crystal	space group	case	theory	remark	result	experiment
O3 Sc2	R3m, #160	-	DFT-PBEsol	-	lattice parameter along the a axis 3.386 Å; unit-cell edge length c 18.23 Å; mass density 3.795 g/cm^3; average distance from each atom to its closest neighbor 2.041 Å; d<sub>min</sub>(Sc–first shell) 1.966 Å; d<sub>max</sub> from Sc to its first coordination shell 2.237 Å	O3 Sc2 (cubic, Ia-3): density 3.86 g/cm³ (293 K)
fluorite MgF<sub>2</sub>	Fm-3m, #225	-	HSEsol	-	calculated smallest direct gap 8.901 eV	MgF2 (P42/mnm): band gap 12.2 eV
Al1 As3 In2	I-4m2, #119	-	DFT (LDA)	-	electron effective mass 0.03 m₀	-
C3 Hf2 Ti1	P-3m1, #164	-	DFT-PBE	without LO-TO splitting	highest Γ-point phonon frequency 671 cm^-1	-
Al1 Ga2 N4 Y1	Pm, #6	-	DFT-PBEsol	-	electron effective mass 0.22 m₀	-
Al1 Ga1 In1 P3	Imm2, #44	under biaxial strain of +3% in the (001) plane, other dimensions fixed	DFT-r2SCAN	-	harmonic mean of the directional hole effective masses 0.252 m₀	-
Ga2 N5 Sc3	C2/m, #12	(001) biaxial strain, ε = -2.25%	DFT-PBEsol	-	d<sub>max</sub> from Ga to its first coordination shell 2.265 Å; strain perpendicular to the (001) plane 1.769 %	-
hexagonal close-packed Li	-	-	DFT-r2SCAN	-	DOS within ~0.2 eV of E<sub>F</sub> 0.452 states/eV per atom; avg. Fermi velocity v<sub>F</sub> 8.703 10⁵ m/s	-
C3 N1 Ti4	Pm-3m, #221	-	DFT-r2SCAN	-	formation energy per atom -1.31 eV per atom	-
Mn1 O8 P2 W1	P2<sub>1</sub>/m, #11	-	DFT-r2SCAN	-	net spin moment 0.25 μB per atom	-
cubic CdF<sub>2</sub>	-	same cell size and shape as CaF<sub>2</sub>	r²SCAN+D3(BJ)	-	harmonic mean of the directional hole effective masses 2.725 m₀	-
T2-MgAl<sub>2</sub>C<sub>2</sub>	-	-	revPBE	-	formation energy per atom -0.10 eV per atom	-
As1 In2 Sb1	P-4m2, #115	-	DFT-PBEsol	doubtful	mass density 5.639 g/cm^3	-
N4 Pb1 Si2	I-42d, #122	-	GFN1-xTB (tight binding)	without LO-TO splitting	highest Γ-point phonon frequency 826 cm^-1	-
Cd1 Sc2 Se4	-	nanosheet	DFT-HSE06	-	calculated electronic band gap 2.08 eV	-
6H-Ba<sub>3</sub>CoSb<sub>2</sub>O<sub>9</sub>	-	-	PBE+U	-	net spin moment 0.20 μB per atom	saturation moment per atom 0.1287 μB (single crystal, in a saturating field, in the basal plane, 1.3 K, pulsed-field magnetization above the 31.9 T saturation field)
Ga1 In3 Se4	I422, #97	-	DFT-r2SCAN	doubtful: it includes the strain energy of another functional's geometry	formation energy per atom -0.49 eV per atom	-
Cu1 Ga1 La2	P4/mmm, #123	-	MACE-MPA-0 (machine-learned potential)	-	mean atomic volume 25.5 Å³/atom	-
Al1 N3 Sc2	C2/m, #12	-	DFT (LDA)	-	mean atomic volume 10.1 Å³/atom	-
Ge5 Si7	Cm, #8	(001) biaxial strain, ε = -1%	DFT-PBEsol	-	mean atomic volume 21.0 Å³/atom	-
Ge3 N8 Si3	R-3m, #166	-	DFT-PBE	-	mass density 5.269 g/cm^3; average distance from each atom to its closest neighbor 1.849 Å; lattice parameter along the a axis 5.695 Å; unit-cell edge length c 13.94 Å; average nearest-neighbor distance at the 6-coordinate Ge site 1.993 Å	-
Au1 Ga1 S2	P3m1, #156	-	DFT (LDA)	doubtful: it includes the strain energy of another functional's geometry	formation energy per atom -0.28 eV per atom	-
B2 AlRu	Pm-3m, #221	-	SCAN	-	mean atomic volume 13.1 Å³/atom	volume 13.39 Å³/atom (diffraction)
L10 NiZn	P4/mmm, #123	-0.5% axial strain in the [110] direction	DFT-PBE	-	average lateral strain 0.199 %	-